Simulation summary

According to LDA, GaBP2 (space group P-6m2) (remark: without LO-TO splitting) has a highest-frequency Γ mode without LO–TO splitting of 617 cm-1.
At the SevenNet-l3i5 (machine-learned potential) level, BiZr6Sb (space group P-6m2) (remark: without LO-TO splitting) shows a highest-frequency Γ mode without LO–TO splitting of 158 cm-1.
According to PBEsol, AlGaIn2Se6 (space group Cm) has a volume per atom of 24.0 Å³ per atom.
At the PET-OMAD-S (machine-learned potential) level, SnCa2Sb (space group Amm2) shows a formation energy of -0.76 eV atom⁻¹.
At the rigid-ion Morse (force field) level, TiSiO4 (space group P-421m) shows a Voigt–Reuss–Hill shear modulus of 137.6 GPa, a VRH Young's modulus of 350.6 GPa, an elastic constant C11 of 397.6 GPa, an elastic constant C12 of 145.0 GPa, an elastic constant C13 of 186.2 GPa and an elastic constant C33 of 533.2 GPa.
According to HSE06@PBE, GeSn2N4 (space group Pm) has a calculated Eg (direct) of 1.421 eV.
According to PET-OMAD-S (machine-learned potential), SiC (space group R-3m) has a lowest zone-centre optic mode frequency (negative when imaginary) of 156.5 cm-1.
According to r2SCAN, Cu3Au-type Pt3Mn has a bulk modulus K of 229 GPa.
According to PBE0@PBE, ZrAl2MgO6 (space group R32) has a calculated band gap Eg of 6.33 eV.
According to r2SCAN, Na2TaNbO6 (space group R3) has a lowest zone-centre optic mode frequency (negative when imaginary) of 140.8 cm-1.
At the WC level, Ni5Ga3 (space group Cmmm) (+1% uniaxial strain along [100]) shows a volume per atom of 11.6 Å³ per atom. Experiment gives unstrained Ni5Ga3 (Cmmm) a volume of 11.92 Å³/atom (diffraction).
At the PBE level, Dy3NiCrSe7 (space group P63) shows a volume per atom of 23.4 Å³ per atom.